compound	space group	system	functional	remark	result	observed
orthorhombic Rb2Pt3S4	Fmmm	-	r2SCAN	-	hole effective mass m_h* harmonically averaged over directions 1.082 m₀	-
tetragonal MgSe	P42/mnm	-	HSE06	-	theoretical E_gap 3.62 eV	MgSe (zinc blende, F-43m): band gap = 4.05 eV (300 K)
orthorhombic BaAgS2	Cmcm	-	r2SCAN+rVV10	-	formation energy from the elements -1.28 eV/atom	-
monoclinic Ni2GaSnAl	P2/c	2 + 2 superlattice	PBEsol	-	formation energy from the elements -0.39 eV/atom	-
monoclinic Mg2C3	C2/m	-	HSE06	-	photon energy at which the absorption coefficient reaches 10 μm⁻¹ 3.519 eV; spectral reflectance at 589 nm 22.84 %; 589 nm refractive index 2.831; k (589 nm) 0.000; 193 nm refractive index 1.376; k (193 nm) 1.452	-
monoclinic Zr2SnPt	C2/m	2 + 2 superlattice	PBEsol	-	Debye characteristic temperature from elastic data 251.6 K	-
tetragonal TiNbMoRu4Ag	P4mm	2 + 2 superlattice	rSCAN	-	electronic DOS in a window of about ±0.4 eV centered on the Fermi energy 0.503 states/eV per atom	-
cubic CrFeSi2	Fm-3m	-	PBEsol+DMFT	-	maximum long-time d-shell magnetic moment in the paramagnetic phase 0.713 μ_B; largest instantaneous d-shell moment m_inst 1.948 μ_B; effective mass enhancement 1.533	-
hexagonal ZrPd2Ga	P63/mmc	-	PET-OMAD-S (machine-learned potential)	-	mean atomic volume 16.7 Å^3/atom	-
tetragonal HfIr	P4/mmm	-	vdW-DF3-opt1	-	electronic DOS in a window of about ±0.4 eV centered on the Fermi energy 0.747 states/eV per atom	-
cubic Ca3MgN	Pm-3m	-	r2SCAN	-	electronic DOS in a window of about ±0.4 eV centered on the Fermi energy 0.630 states/eV per atom	-
TiRu	P4/nmm	-	r2SCAN	-	mean atomic volume 15.0 Å^3/atom	TiRu (Pm-3m): volume = 14.42 Å³/atom (diffraction)
tetragonal SrMgPF	P4/nmm	-	HSE06	-	formation energy from the elements -2.18 eV/atom	-
trigonal Hf2Zr2C2SeS	P3m1	2 + 2 superlattice	HSE06	-	formation energy from the elements -1.44 eV/atom	-
orthorhombic Li2MnBr2Cl2	Cmmm	1 + 1 superlattice	EV93	doubtful	conduction-band effective mass 2.43 m₀	-
orthorhombic Sr2Ca2NiCo3	Pmm2	1 + 1 superlattice	MACE-MPA-0 (machine-learned potential)	-	mean atomic volume 24.6 Å^3/atom	-
GaAlSeS	-	sheet, two layers, turned 180°, Se over S	HISS	doubtful	E_vac − E_CBM 3.22 eV	-
monoclinic MnRuAs2P2	P2	2 + 2 superlattice	PET-OMat-S (machine-learned potential)	-	compression modulus 155 GPa	-
cubic MoMnFeGa	F-43m	-	r2SCAN	-	formation energy from the elements 0.10 eV/atom	-
tetragonal LaCoGeP	P4/nmm	-	PET-OMat-S (machine-learned potential)	-	formation energy from the elements -0.82 eV/atom	-
orthorhombic NbRuCoPt	Pmmm	-	PBEsol	-	formation energy from the elements -0.39 eV/atom	-
monoclinic ZnCdSb2P2	Pm	2 + 2 superlattice	MS0	-	electronic DOS in a window of about ±0.4 eV centered on the Fermi energy 0.323 states/eV per atom	-
orthorhombic WPtRhCo	Ama2	1 + 1 superlattice	r2SCAN+rVV10	-	theoretical E_gap 0.00 eV	-
orthorhombic GdYRu2Pd2	Pmma	2 + 2 superlattice	PBEsol	-	formation energy from the elements -0.49 eV/atom	-
orthorhombic HgAsP	I212121	-	HSE06	-	theoretical E_gap 0.00 eV	-
monoclinic MnFe3Co3Pt	Pm	2 + 2 superlattice	PBEsol	-	density 10.53 g/cm^3; average nearest-neighbour interatomic distance 2.404 Å; lattice constant a 5.682 Å; cell length b 4.086 Å; c-axis lattice parameter 8.079 Å; β (conventional cell) 90.04 °	-
hexagonal La2NiCuAs2	P-6m2	-	HSE06	-	elastic stiffness constant C33 142.3 GPa; elastic stiffness constant C44 44.16 GPa; frequency of the highest optical mode at Γ in the computed cell 231.2 cm⁻¹; Poisson's ratio (Hill) 0.275; longitudinal sound speed in the polycrystalline material 4.729 km s⁻¹; polycrystalline transverse sound velocity 2.633 km s⁻¹	-
tetragonal Mn2Co2Pt2AlGa	P-4m2	1 + 1 superlattice	r2SCAN	-	electronic DOS in a window of about ±0.4 eV centered on the Fermi energy 0.247 states/eV per atom; spin polarization near E_F 52.42 %; maximum site-projected spin moment 3.627 μ_B	-
monoclinic HfZrAl3	C2	4 + 4 superlattice	PBEsol	-	formation energy from the elements -0.48 eV/atom	-
trigonal In2Ga2N3As	P3m1	-	r2SCAN	-	mean atomic volume 16.1 Å^3/atom	-
marcasite OsN2	-	-	r2SCAN	-	theoretical E_gap 0.00 eV	-
monoclinic Sc3BiSbTe	P2/c	2 + 2 superlattice	HSE06	-	theoretical E_gap 0.00 eV	-